Simulation summary

HSE06 predicts that CoGaS (Pmn2_1) has a ΔHf of -0.2 eV per atom.
r2SCAN gives Cs5HBr4 (C2/m) a mean Br–neighbor distance (6 nearest neighbors) of 3.633 Å.
rVV10 predicts that In4Se3S (R3m) (at 1.5 GPa) (remark: without LO-TO splitting) has a highest-frequency Γ mode without LO–TO splitting of 255 cm-1.
r2SCAN predicts that HfTiSi (P4/nmm) has a V/N of 17 Å3/atom.
PET-OMat-S (machine-learned potential) predicts that Ir3ZnGa2 (P4/mmm) has a C44 of 84.85 GPa, a Poisson's ratio (Hill) of 0.315, an aggregate compressional wave velocity VP of 4.623 km s⁻¹, an isotropic aggregate VS of 2.402 km s⁻¹ and an elastic Debye temperature θD of 330.9 K.
HSE06 predicts that Mg5CdSe6 (Cm) has a mean Cd–neighbor distance (4 nearest neighbors) of 2.656 Å and a mean Mg–neighbor distance (4 nearest neighbors) of 2.579 Å.
HISS gives SnSi4Ge2C (Cm) a computed band-gap energy of 0.0 eV.
r2SCAN predicts that La2Ir (P-3m1) (remark: without LO-TO splitting) has a highest-frequency Γ mode without LO–TO splitting of 138 cm-1.
PBEsol predicts that Cs2Al2Sb2S (C2/m) has a V/N of 33 Å3/atom.
optPBE-vdW predicts that GeBiSe3 (P-31m) has a direction-averaged hole mass mh (harmonic mean) of 0.304 mₑ.
PBE0 predicts that CdS (P6_3mc) (at 1.5 GPa) has a computed direct gap Eg,dir of 2.894 eV. Measurements on CdS (zincblende, F-43m) at ambient pressure find a band gap of 2.4 eV (300 K, direct).
SevenNet-0 (machine-learned potential) gives Sc4SbS4 (I4/m) a C44 of 24.37 GPa, a Poisson's ratio (Hill) of 0.304, an aggregate compressional wave velocity VP of 5.362 km s⁻¹, an isotropic aggregate VS of 2.844 km s⁻¹ and an elastic Debye temperature θD of 339.8 K.
r2SCAN predicts that Sr2Pt2Cd (Immm) has a mass density of 9.043 g cm⁻³, an avg. NN distance rNN of 2.924 Å, a unit-cell parameter a of 4.540 Å, a lattice parameter b of 5.983 Å, a c lattice constant of 9.165 Å and an average Cd-site bond length (4 nearest neighbors) of 2.796 Å. When Sr2Pt2Cd (Immm) is measured, a = 4.56, b = 5.935, c = 9.187 Å (293 K, diffraction, on the paper's own axes).
PBEsol predicts that Ti2NiSi (P4/mmm) (remark: without LO-TO splitting) has a highest-frequency Γ mode without LO–TO splitting of 388 cm-1.
r2SCAN gives 3C-SiC (F-43m) (+2.25% [110]/[001] shear strain) a ΔE vs. the undeformed cell of 4.262 meV atom⁻¹ and a tangential stress of 5.874 GPa.
PBEsol predicts that PdSnTe2 (R-3m) has a mass density of 8.055 g cm⁻³, an avg. NN distance rNN of 2.848 Å, a unit-cell parameter a of 4.130 Å, a c lattice constant of 20.11 Å and an average Te-site bond length (6 nearest neighbors) of 2.922 Å.
optB88-vdW+U predicts that MgLu3O (Pm-3m) has a density of states within about 0.4 eV of the Fermi energy of 0.641 states/eV per atom.
PBEsol gives ScSe (P-6m2) a product of resistivity and electron mean free path in the ab plane of 9.199 10⁻¹⁶ Ω m², a ρλ along the c-axis of 13.24 10⁻¹⁶ Ω m² and a relative energy vs. the P63/mmc polymorph of 102.4 meV atom⁻¹.
PBEsol predicts that Sc2In3GaN6 (C2/m) has a ΔHf of -0.6 eV per atom.
PBEsol predicts that CsRbNaAlH6 (F-43m) (+1% (001) biaxial strain) has a ΔE vs. the undeformed cell of 0.441 meV atom⁻¹ and a mean in-plane stress σ∥ (positive = tensile) of 0.479 GPa.
r2SCAN predicts that YAgTe2 (C2/m) has a direction-averaged hole mass mh (harmonic mean) of 0.256 mₑ.
r2SCAN predicts that Mg3ZnO4 (C2/m) (+0.75% biaxial strain in the (100) plane) has a unit-cell parameter a of 9.853 Å, a lattice parameter b of 3.006 Å, a c lattice constant of 5.201 Å, a mass density of 4.431 g cm⁻³, an avg. NN distance rNN of 2.108 Å and a minimum distance from O to its nearest neighbors of 2.100 Å.
PBEsol predicts that Y3AuZn2 (P-3m1) has a product of resistivity and electron mean free path in the ab plane of 14.65 10⁻¹⁶ Ω m², a ρλ along the c-axis of 28.25 10⁻¹⁶ Ω m², a Poisson's ratio (Hill) of 0.301, an aggregate compressional wave velocity VP of 4.071 km s⁻¹, an isotropic aggregate VS of 2.174 km s⁻¹ and an elastic Debye temperature θD of 257.9 K.
r2SCAN gives Cu2HgSiSe4 (I-42m) (remark: without LO-TO splitting) a highest-frequency Γ mode without LO–TO splitting of 404 cm-1.
AM05 gives A15 Nb3In (at 12 GPa) a density of states within about 0.2 eV of the Fermi energy of 1.424 states/eV per atom.
r2SCAN+SOC predicts that InGa2 (I4/mmm) (using the InSn2 cell parameters) (remark: doubtful) has a density of states within about 0.2 eV of the Fermi energy of 0.543 states/eV per atom and an avg. Fermi velocity vF of 8.896 10⁵ m/s.
r2SCAN+SOC gives TiPtGa (P6_3/mmc) a computed band-gap energy of 0.0 eV.
HSE06 gives InCdGaF6 (P312) a computed direct gap Eg,dir of 3.961 eV.
evGW0@PBEsol predicts that TlInSeI6 (I-4) has a computed band-gap energy of 2.0 eV.
LDA gives Sc3NbO (Pm-3m) a compression modulus of 123 GPa.
HSE06 gives CuGa2S4 (I-4) (remark: doubtful: the run may have ended in a false, metastable or unconverged electronic or spin state) a computed band-gap energy of 0.0 eV.
PBEsol gives LaRu2GeAs (I4mm) (remark: without LO-TO splitting) a highest-frequency Γ mode without LO–TO splitting of 284 cm-1.